Computed values

When Al4As3 (R-3m, no. 166) is calculated with LDA, the N(E) within ~0.2 eV of EF is 0.299 states/eV per atom.

We ran r2SCAN on hcp manganese (P63/mmc, no. 194) and found that its N(E) within ~0.2 eV of EF is 1.322 states/eV per atom and its ⟨vF⟩ is 3.199 10⁵ m/s.

When FePtNi3 (I4mm, no. 107) is calculated with MS2, the N(E) within ~0.2 eV of EF is 0.778 states/eV per atom, the spin polarization ratio near the Fermi energy is -53.55 % and the largest on-site spin moment is 2.918 μB.

We ran PBE on ZrTaC2 (P4/mmm) and found that its N(E) within ~0.2 eV of EF is 0.288 states/eV per atom and its ⟨vF⟩ is 7.484 10⁵ m/s.

When a nanosheet of ordered ReS0.5Se1.5 is calculated with PBE, the N(E) within ~0.2 eV of EF is 0.267 states/eV per atom.

When TiSSe (P3m1, no. 156) is calculated with PBE+D3(BJ), the N(E) within ~0.2 eV of EF is 0.253 states/eV per atom, the ⟨vF⟩ is 3.676 10⁵ m/s, the shear modulus (VRH average) is 31.06 GPa, the E_Hill is 74.86 GPa, the elastic modulus C11 is 125.4 GPa and the elastic modulus C12 is 26.44 GPa.

When SnTiO2S (P4/mmm, no. 123) is calculated with PBE, the N(E) within ~0.2 eV of EF is 0.080 states/eV per atom.

We ran r2SCAN on ordered In0.5Al0.5As0.5Sb0.5 (P3m1, no. 156) (-1% axial strain in the [11-20] direction) (remark: doubtful) and found that its N(E) within ~0.2 eV of EF is 0.012 states/eV per atom.

We ran r²SCAN+rVV10 on Ge2Sc2Te5 (R3m, no. 160) and found that its N(E) within ~0.2 eV of EF is 0.187 states/eV per atom.

When MoAg6 (Fm-3m, no. 225) is calculated with WC, the N(E) within ~0.2 eV of EF is 0.512 states/eV per atom, the spin polarization ratio near the Fermi energy is -7.28 % and the largest on-site spin moment is 2.627 μB.

When NbW (Cmmm, no. 65) (under 9 GPa) is calculated with PBEsol, the N(E) within ~0.2 eV of EF is 0.576 states/eV per atom.

We ran r2SCAN on TiSe (titanium monoselenide) (P63/mmc, no. 194) and found that its N(E) within ~0.2 eV of EF is 0.557 states/eV per atom and its ⟨vF⟩ is 2.757 10⁵ m/s.

Experiment gives unstrained Ba2FeWO6 (I4/m) an ordered moment of 3.49 μB (for Fe, 10 K, neutron powder diffraction). When double perovskite Ba2FeWO6 (Fm-3m, no. 225) (biaxially strained by +2% in the (001) plane) is calculated with PBEsol, the N(E) within ~0.2 eV of EF is 0.256 states/eV per atom, the spin polarization ratio near the Fermi energy is -100 %, the largest on-site spin moment is 3.646 μB, the ΔE vs. the undeformed cell is 6.082 meV per atom and the mean in-plane stress σ∥ (positive = tensile) is 3.730 GPa.

We ran PBEsol on GdZnTl (P63/mmc) (-0.8% biaxial strain in the (0001) plane) (remark: doubtful) and found that its N(E) within ~0.2 eV of EF is 0.530 states/eV per atom, its spin polarization ratio near the Fermi energy is -29.45 % and its ΔE vs. the undeformed cell is 1.579 meV per atom.

When HfPtSSe3 (P3m1) (+3% shear strain between [11-20] and [0001]) is calculated with LDA, the N(E) within ~0.2 eV of EF is 0.139 states/eV per atom.

When ε-Ag3Sn (biaxially strained by +0.75% in the (001) plane) is calculated with PBE, the N(E) within ~0.2 eV of EF is 0.280 states/eV per atom and the mean in-plane stress σ∥ (positive = tensile) is 0.630 GPa.

When B1 yttrium monoselenide (under 4 GPa) is calculated with r2SCAN, the N(E) within ~0.2 eV of EF is 0.468 states/eV per atom and the ⟨vF⟩ is 8.973 10⁵ m/s.

We ran LDA on BC8 germanium and found that its N(E) within ~0.2 eV of EF is 0.191 states/eV per atom.

Experimentally, unstrained MgMnGe (P4/nmm) has an ordered moment of 2.9 μB (powder, for Mn, 2 K, neutron diffraction). When MgMnGe (P4/nmm) (-0.75% uniaxial strain along [001]) is calculated with LAK, the N(E) within ~0.2 eV of EF is 0.414 states/eV per atom, the spin polarization ratio near the Fermi energy is 0.29 % and the largest on-site spin moment is 3.410 μB.

We ran LDA on LaNbS4 (Cm, no. 8) (under 1.5 GPa) and found that its N(E) within ~0.2 eV of EF is 0.568 states/eV per atom.

When PbGeMo2Te6 (R3, no. 146) (biaxially strained by +2% in the (0001) plane) is calculated with rev-vdW-DF2, the N(E) within ~0.2 eV of EF is 0.422 states/eV per atom, the spin polarization ratio near the Fermi energy is 76.12 %, the largest on-site spin moment is 1.904 μB, the ΔE vs. the undeformed cell is 4.846 meV per atom and the mean in-plane stress σ∥ (positive = tensile) is 1.408 GPa.

We ran PBEsol on a nanosheet of VMoTe4 (same cell size and shape as WMoTe4) and found that its N(E) within ~0.2 eV of EF is 0.638 states/eV per atom.

We ran PBEsol on Pt3Pd (Cmmm) (+0.5% uniaxial strain along [100]) and found that its N(E) within ~0.2 eV of EF is 1.823 states/eV per atom, its ΔE vs. the undeformed cell is 0.190 meV per atom and its σ (uniaxial, tension positive) is 0.854 GPa.

When ScPSe2Te2 (P-6m2, no. 187) is calculated with rSCAN, the N(E) within ~0.2 eV of EF is 0.622 states/eV per atom.